First-principles data

At the PET-MAD-S 1.6 (machine-learned potential) level, MgGa [C2/m] shows a cell volume per atom of 19 Å3/atom. Experiment gives MgGa (I41/a) a volume of 19.16 Å³/atom (diffraction).
At the PET-OMAD-S (machine-learned potential) level, ZnTe [P6_3/mmc] shows a cell volume per atom of 23 Å3/atom. When ZnTe (F-43m) is measured, the volume is 28.22 Å³/atom (diffraction).
At the DFT (PBEsol) level, ordered In0.5Al0.25Ga0.25S [C2] (external pressure of 2 GPa) shows a cell volume per atom of 21 Å3/atom.
According to DFT (r2SCAN), Mg2Cd5Se7 [R3m] has a cell volume per atom of 28 Å3/atom.
According to PET-MAD-S 1.6 (machine-learned potential), RbZnP [P-6m2] has a cell volume per atom of 26 Å3/atom.
According to DFT (PBEsol), Li2HgSiSSe3 [P1] (P1 chemical order, 67% hetero-pairs) has a cell volume per atom of 23 Å3/atom.
According to PET-OMat-S (machine-learned potential), RbYCl2Br2 [R3m] has a cell volume per atom of 33 Å3/atom.
According to WC, NbNi2 [I4/mmm] has a cell volume per atom of 13 Å3/atom.
According to r²SCAN+rVV10, SnGeSe3 [P-31m] has a cell volume per atom of 26 Å3/atom.
According to PET-OMAD-S+D3(BJ) (machine-learned potential), InAl4AsPSb3 [P1] (P1 order with 60% unlike pairs) has a cell volume per atom of 26 Å3/atom.
According to DFT (PBEsol), Zr4SnC2Sb [P-6m2] has a cell volume per atom of 18 Å3/atom.
At the PET-MAD-S 1.6 (machine-learned potential) level, Cu3AsSe4 [Pmn2_1] shows a cell volume per atom of 21 Å3/atom.
At the MACE-MPA-0 (machine-learned potential) level, Nb11Ta [Cmmm] (external pressure of 6 GPa) shows a cell volume per atom of 18 Å3/atom.
According to DFT (r2SCAN), Ta4CrC4 [I4/m] (remark: doubtful: a missing or small moment may come from starting with too little spin, or none) has a cell volume per atom of 12 Å3/atom.
According to MACE-MPA-0 (machine-learned potential), MoFe4Au [F-43m] has a cell volume per atom of 13 Å3/atom.
According to PET-MAD-S 1.6 (machine-learned potential), Si4CSn3 [Pmm2] (ε_biax = +2% in the (001) plane) has a cell volume per atom of 22 Å3/atom.
According to rev-vdW-DF2, PoAsBr [P3m1] has a cell volume per atom of 29 Å3/atom.
According to DFT (PBEsol), MgSc2Fe [P4/mmm] has a cell volume per atom of 19 Å3/atom.
At the TM level, V [Im-3m] (-2% biaxial strain in the (111) plane) shows a cell volume per atom of 13 Å3/atom. When unstrained V (Im-3m) is measured, the volume is 13.73 Å³/atom (diffraction).
At the DFT (r2SCAN) level, Rb3SeO4F [I4/mcm] shows a cell volume per atom of 19 Å3/atom.
At the PET-OMat-S (machine-learned potential) level, B-type Sc2O3 [C2/m] shows a cell volume per atom of 11 Å3/atom. Experimentally, Sc2O3 (Ia-3) has a volume of 11.80 Å³/atom (diffraction).
At the PET-MAD-S 1.6 (machine-learned potential) level, LiMoPO [Pmma] (ε_biax = +2.4% in the (100) plane) shows a cell volume per atom of 15 Å3/atom.
At the hybrid DFT (HSE06) level, Li7Cu [Cmmm] (remark: doubtful: it relaxed to a cell whose proportions differ from the given one's by over 8%) shows a cell volume per atom of 18 Å3/atom.
At the DFT (PBEsol) level, Cu2CdGeSe2Te2 [Fmm2] (-1.6% axial strain in the [100] direction) shows a cell volume per atom of 25 Å3/atom.
At the DFT (PBEsol) level, Mg4NiRhFe2Sb4 [I222] shows a cell volume per atom of 19 Å3/atom.
According to N12, W3Ge [Pm-3n] has a cell volume per atom of 15 Å3/atom.
According to BEEF-vdW, La3LuCo4Sn2 [Amm2] (at 4.5 GPa) has a cell volume per atom of 21 Å3/atom.
At the DFT (PBEsol) level, LaYAl2O6 [Imm2] shows a cell volume per atom of 10 Å3/atom.
According to DFT (r2SCAN), HfIrSb [P4/nmm] has a cell volume per atom of 22 Å3/atom.
At the rev-vdW-DF2 level, Hg3Bi2S2Cl8 [C2/m] (ε_biax = +0.8% in the (100) plane) shows a cell volume per atom of 27 Å3/atom. Measurements on unstrained Hg3Bi2S2Cl8 (C2/m) find a volume of 26.40 Å³/atom (293 K, diffraction).
According to GFN1-xTB (tight binding), ordered In0.2Ga0.8P0.4As0.6 [Imm2] (ε_biax = -1.5% in the (001) plane) has a cell volume per atom of 23 Å3/atom.
At the DFT (r2SCAN) level, ordered Ba0.5Sr0.5RuO3 [P6_3/mmc] (external pressure of 2 GPa) shows a cell volume per atom of 13 Å3/atom.